First-principles data

hafnium niobium tantalum germanide (Hf3NbTa4Ge4) (space group Amm2) by MACE-MPA-0 (machine-learned potential) => formation energy -0.5 eV per atom
Ti4Fe intermetallic (space group I4/m) by MACE-MPA-0 (machine-learned potential) => lowest zone-center optical phonon frequency (negative if imaginary) 82.64 1/cm
zinc hafnium oxide (ZnHfO3) (space group R-3) by DFT-LDA (remark: doubtful) => hole effective mass (harmonic mean over directions) 1.587 m_e
Sr3GeO5 (space group P-43m), at 15 GPa by r2SCAN+D3(BJ) => V/N 15 Å^3/atom
In3N2As (space group Cm) by HSE12 => theoretical E_gap 0.0 eV
SrCa2PbTeSe3 (space group Pm) by r2SCAN-L (remark: doubtful) => hole effective mass (harmonic mean over directions) 0.657 m_e
LiVCoAl intermetallic (space group F-43m), -1.2% biaxial strain parallel to (001) by PET-OMat-S (machine-learned potential) => V/N 12 Å^3/atom
Cs2AuBr (space group R3m) by PET-MAD-S 1.6 (machine-learned potential) => bulk modulus B0 10 GPa
TiSi3C4 (space group Amm2), ε_[010] = +2.25%, uniaxial by r2SCAN meta-GGA => V/N 11 Å^3/atom
strontium silver sulfide (SrAg2S2) (space group I41/amd), ε_[110] = +2%, uniaxial by M11-L => theoretical E_gap 2.4 eV
Al2InGaAsSb3 (space group Amm2), in the unit cell of Al2InGaPSb3 by vdW-DF2 (remark: without LO-TO splitting) => highest Γ-point phonon frequency 296 1/cm
strontium magnesium titanium oxide (SrMg2Ti2O7) (space group Imm2) by r2SCAN meta-GGA => hole effective mass (harmonic mean over directions) 1.566 m_e
half-Heusler ZrPdSn by GGA-PBEsol => V/N 21 Å^3/atom; vs experimental value: volume = 21.05 Å³/atom (diffraction)
Mo3Rh2Co intermetallic (space group P-6m2), at 2 GPa by mBEEF => theoretical E_gap 0.0 eV
Th2SiGeSe2 (space group Immm) by GGA-PBEsol => V/N 23 Å^3/atom
In2GaP2Bi (space group Cm) by r2SCAN meta-GGA (remark: without LO-TO splitting) => highest Γ-point phonon frequency 340 1/cm
Sc4Sb3Se (space group Pmm2) by SevenNet-l3i5 (machine-learned potential) => lowest zone-center optical phonon frequency (negative if imaginary) 59.35 1/cm
VAu (space group P4/nmm), on the lattice of TiAu by r2SCAN meta-GGA => electronic density of states near the Fermi level (within about 0.2 eV) 0.697 states/eV per atom, spin polarisation in the vicinity of the Fermi level 20.54 %, maximum local spin moment 0.993 Bohr magnetons, Drude plasma energy ħω_p averaged over directions 4.139 eV, ωp (basal plane) 4.470 eV, bare c-axis plasma frequency ωp,c 3.381 eV
zinc zirconium oxide (Zn2ZrO4) (space group Pbam) by rigid-ion Morse (force field) => Hill shear modulus 71.89 GPa, Young's modulus E in the Hill approximation 190.1 GPa, isotropic Poisson ratio (VRH) 0.322, vL (polycrystal) 6.879 km/s, S-wave velocity of the polycrystalline material 3.525 km/s, θD from the mean sound velocity 517.4 K
scandium aluminum nitride (Sc3AlN4) (space group I4/mmm), +1% biaxial strain parallel to (001) by mBEEF => strain-induced change in total energy 2.842 meV per atom, half-trace of the in-plane stress tensor (compression negative) 3.926 GPa
Mg3CuGa3Ge2 (space group P-62m) by MACE-MPA-0 (machine-learned potential) => V/N 18 Å^3/atom
Sc2ZnAl intermetallic (space group Cmmm) by r2SCAN+SOC => electronic density of states near the Fermi level (within about 0.4 eV) 0.571 states/eV per atom
Cu2NiSiS4 (space group I-42m) by r2SCAN meta-GGA (remark: not the ground state) => calculated density 4.109 g/cm3, average distance from each atom to its closest neighbor 2.196 angstrom, lattice parameter a 5.192 angstrom, c-axis length 10.26 angstrom, mean Ni-site bond distance (CN = 4) 2.263 angstrom
Zr3Mn3Co3SiGe2 (space group Imm2) by DFT-LDA (remark: doubtful: it includes the strain energy of another functional's geometry) => energy of mixing ΔE_mix (reference states: ZrMnCoGe and ZrMnCoSi, both in space group F-43m) -0.550 meV per atom
Zn2HgPI3 (space group Pm) by TASK => hole effective mass (harmonic mean over directions) 0.508 m_e
magnesium zinc oxide (Mg4ZnO5) (space group R-3m) by TASK => hole effective mass (harmonic mean over directions) 1.346 m_e
Pt5Li (space group P4/mmm) by r2SCAN meta-GGA => V/N 15 Å^3/atom
Ti4CdC2P (space group P-6m2), on the lattice of Ti4InC2P by r2SCAN meta-GGA => ρab (phonon-limited, 300 K) 20.26 μΩ-cm, c-axis electron-phonon resistivity at 300 K 210.0 μΩ-cm, λep 0.367, mean free path of electrons at 300 K 5.009 nm
titanium mercury bromide (Ti2HgBr4) (space group C2/m) by r2SCAN meta-GGA => V/N 29 Å^3/atom
Sc4Cu4O4SSe3 (space group P4mm) by optB86b-vdW => theoretical minimum direct band gap 1.349 eV
La3AuGa2 intermetallic (space group P4/mmm), -0.75% biaxial strain parallel to (001) by HSE06 hybrid DFT => V/N 27 Å^3/atom
PdAuNiSn2 intermetallic (space group P3m1) by sX-LDA => electronic density of states near the Fermi level (within about 0.2 eV) 0.276 states/eV per atom